| compound | symmetry | functional | volume [Å³/atom] | measured |
|---|---|---|---|---|
| lead copper zirconium oxide Pb₁₅CuZr₁₆O₄₈ | P1 | r2SCAN | 14.6 | - |
| Y3Ga5O12 | Ia-3d | HSE06 | 11.6 | volume 11.55 Å³/atom (diffraction) |
| intermetallic Sc₂TiPt₃ | Immm | PBEsol | 17.2 | - |
| Sc7Cu2Te2 | Imm2 | r2SCAN | 22.1 | - |